YBaCuFeO5 in P4mm, -1% uniaxial strain along [001] by r²SCAN (remark: not the ground state) → a 3.872 Å, c 7.674 Å, mass density 6.144 g/cm^3, mean nearest-neighbour distance 2.070 Å, min. O–1NN distance 1.831 Å, longest O–neighbour distance in the first coordination sphere 1.994 Å; vs measured: unstrained YBaCuFeO5 (P4mm): a = 3.871, c = 7.663 Å (powder XRD)
Br2I2OTe in C2/m by r²SCAN → calculated VBM–CBM gap 0.0 eV
L10 CoPt by BLYP → electronic density of states near the Fermi level (within about 0.2 eV) 1.108 states/eV per atom, average v_F 3.889 10⁵ m/s, spin polarization near the Fermi level -65.36 %, highest spin magnetic moment among all atomic sites 1.943 Bohr magnetons; vs measured: ordered moment = 1.7 μB (for Co, on a powder)
TiWAlC in P-3m1 by HSE06 (remark: without LO-TO splitting) → maximum zone-center phonon frequency (no LO-TO splitting) 702 1/cm
Pd2Si in I4/mmm by LDA → electronic density of states near the Fermi level (within about 0.2 eV) 0.323 states/eV per atom, average v_F 8.403 10⁵ m/s
Be3HgS2Se2 in Pmm2, (001) in-plane biaxial strain of +1.6% by MACE-MPA-0 (machine-learned potential) → energy difference ΔE with respect to the unstrained lattice 2.962 meV per atom, average in-plane normal stress (+ tensile, − compressive) 1.570 GPa
BaCaLi2P2 in P-3m1 by HSE06 (remark: without LO-TO splitting) → maximum zone-center phonon frequency (no LO-TO splitting) 412 1/cm
AgCdInS3 in Cm by HSE06 → calculated minimum direct band gap 1.275 eV
CaMgAu2In2 in P-3m1 by PET-MAD-S 1.6 (machine-learned potential) → C44 16.44 GPa, Poisson's ratio ν_H in the Hill approximation 0.349, v_L (polycrystal) 3.221 km/s, speed of sound (shear waves, polycrystal) 1.553 km/s, Debye temperature from elastic constants 184.9 K
Ga2AsSb in R-3m, on the lattice of Al2AsSb by PBEsol → mean nearest-neighbour distance 2.685 Å, mean distance d_avg of the 6 nearest atoms from the Ga site 2.747 Å
VNi5 in P-62m by PBEsol → electronic density of states near the Fermi level (within about 0.2 eV) 1.062 states/eV per atom
InTi2 in P63/mmc by MACE-MPA-0 (machine-learned potential) (remark: without LO-TO splitting) → maximum zone-center phonon frequency (no LO-TO splitting) 233 1/cm